Computed values

When HfGeSn3S5Se5 (space group P3m1) is calculated with PET-OMat-S+D3(BJ) (machine-learned potential), the V/N is 23.2 Å³/atom.

We ran PBE on Mg2CdHg2S5 (space group I-4m2) and found that its calculated direct band gap is 0.995 eV.

We ran LDA on Hf3ZrN2 (space group Cc) and found that its N(E) within ~0.4 eV of E_F is 0.472 states/eV per atom.

When Mg3CdTe4 (space group P-43m) (+2.25% shear strain between [001] and [110]) is calculated with HSE06@PBE, the calculated direct band gap is 2.436 eV. Measurements on Mg3CdTe4 (alloy, F-43m) find a band gap of 2.8 eV (film).

We ran PET-OMAD-S (machine-learned potential) on BIBO (BiB3O6) (-2.4% [001] uniaxial strain, lateral dimensions fixed) and found that its energy relative to the unstrained structure is 4.249 meV/atom and its uniaxial stress (tension positive) is -4.966 GPa.

We ran PBEsol on WC-type MoN and found that its lattice parameter a is 2.844 Å, its unit-cell edge length c is 2.826 Å, its ρ_calc is 9.223 g/cm³, its average nearest-neighbor distance is 2.166 Å, its min. N–1NN distance is 2.166 Å and its maximum first-shell bond length around nitrogen is 2.166 Å. Measurements on it find a = 2.87, c = 2.81 Å (Bh). Measurements on MoN (phase not stated) find a density of 9180 kg/m³.

We ran PBE+D3(BJ) on PdPt3Te4 (space group Cm) ((010) in-plane biaxial strain of +2%, no out-of-plane cell relaxation) and found that its N(E) within ~0.2 eV of E_F is 0.513 states/eV per atom, its energy relative to the unstrained structure is 8.215 meV/atom and its average of the two in-plane principal stresses (tension taken as positive) is 2.752 GPa.

We ran MACE-MPA-0 (machine-learned potential) on GeSi3O8 (space group R3m) and found that its V/N is 18.2 Å³/atom.

We ran PBEsol on BaHg2As2 (space group I4/mmm) and found that its V/N is 25.4 Å³/atom.

When TaNbVSi6 (space group P2) is calculated with rev-vdW-DF2, the formation enthalpy is -0.44 eV per atom.

When Pb2SnTiO6 (space group P4mm) is calculated with HSE06, the calculated electronic band gap is 3.23 eV.

When scheelite LaNbO4 (pressurized to 5 GPa) is calculated with r2SCAN, the lattice parameter a is 5.348 Å, the unit-cell edge length c is 11.38 Å, the ρ_calc is 6.035 g/cm³, the average nearest-neighbor distance is 1.964 Å and the average distance from the La site to its 8 nearest neighbors is 2.471 Å. Experiment gives LaNbO4 (monoclinic, C2/c) at ambient pressure a density of 5.906 g/cm³ (powder, X-ray density, XRD unit cell).

When Al2NP (space group P-6m2) is calculated with PBE+D3(BJ), the formation enthalpy is 0.18 eV per atom.

We ran PW91 on PdNi3 (space group Cmmm) and found that its net magnetization is 0.58 μ_B/atom. As measured, Ni0.75Pd0.25 (alloy, Fm-3m) has a saturation moment per atom of 0.59 μB.

We ran WC on ZrTi5C2N2 (space group C2) (remark: doubtful: it includes the strain energy of another functional's geometry) and found that its formation enthalpy is -1.14 eV per atom.

When TiWAl2 (space group Cmmm) is calculated with WC, the N(E) within ~0.2 eV of E_F is 0.542 states/eV per atom and the average Fermi velocity is 4.202 10⁵ m/s.

We ran PBE on MgCr2O4 (space group Cmc21) (+0.5% uniaxial strain along [001]) (remark: doubtful) and found that its hole effective mass m_h* harmonically averaged over directions is 8.611 mₑ.

When Y4PdGe8 (space group Pmm2) (pressurized to 5 GPa) is calculated with PBEsol, the V/N is 19.0 Å³/atom.

When ScNi3 (space group Pm-3m) (at the lattice parameters of ScPt3) is calculated with LDA, the net magnetization is 0.06 μ_B/atom.

When TaNbAl6 (space group C2/m) is calculated with PET-MAD-S 1.6 (machine-learned potential), the V/N is 15.7 Å³/atom.

When KAlHf2O6 (space group Amm2) is calculated with MACE-MPA-0 (machine-learned potential), the formation enthalpy is -3.02 eV per atom.

We ran rev-vdW-DF2 on BeSrF4 (space group Pmmn) and found that its ρ_calc is 3.433 g/cm³, its average nearest-neighbor distance is 1.694 Å, its lattice parameter a is 5.373 Å, its cell length b is 7.285 Å, its unit-cell edge length c is 4.266 Å and its average distance from the Sr site to its 4 nearest neighbors is 2.438 Å.

When WMoSe2Te2 (space group P3m1) (-2.4% strain applied along the [1-100] axis) is calculated with optB88-vdW, the energy relative to the unstrained structure is 6.143 meV/atom and the uniaxial stress (tension positive) is -3.352 GPa.

We ran PBEsol on Sc2GaAlN4 (space group P3m1) (-1% biaxial strain in the (0001) plane) and found that its V/N is 12.4 Å³/atom.

We ran GFN1-xTB (tight binding) on TiS (space group P-6m2) and found that its N(E) within ~0.2 eV of E_F is 2.015 states/eV per atom and its average Fermi velocity is 0.614 10⁵ m/s.

When Ta6CN5 (space group P2/m) (pressurized to 1.5 GPa) is calculated with PBEsol, the N(E) within ~0.4 eV of E_F is 0.376 states/eV per atom.

When Pb2SnI6 (space group P-3m1) is calculated with rVV10, the elastic stiffness c13 is 12.81 GPa, the elastic stiffness c33 is 23.95 GPa, the elastic stiffness c44 is 9.26 GPa and the VRH Poisson's ratio is 0.301.

When paraelectric SbSI (space group Pnma) (+2.4% uniaxial strain along [010], other dimensions held) is calculated with r2SCAN+rVV10, the calculated electronic band gap is 1.82 eV. Experiment gives unstrained SbSI (paraelectric, Pnma) an optical gap of 1.95 eV (300 K, optical absorption edge).

When PtPd2NiSi4 (space group Pm) (+2% biaxial strain in the (001) plane) is calculated with MACE-MPA-0 (machine-learned potential), the energy relative to the unstrained structure is 7.040 meV/atom and the average of the two in-plane principal stresses (tension taken as positive) is 3.836 GPa.

When alpha-cristobalite SiO2 is calculated with PBEsol, the calculated direct band gap is 5.516 eV. In experiments on SiO2 (P42/mnm), the optical gap is 8.75 eV (single crystal, 290 K, optical absorption threshold).

We ran SevenNet-l3i5 (machine-learned potential) on sphalerite (ZnS) (-0.8% strain applied along the [110] axis) and found that its energy relative to the unstrained structure is 0.335 meV/atom and its uniaxial stress (tension positive) is -0.662 GPa.

We ran r2SCAN on Ru2Nb3N5 (space group R-3m) and found that its N(E) within ~0.2 eV of E_F is 0.291 states/eV per atom.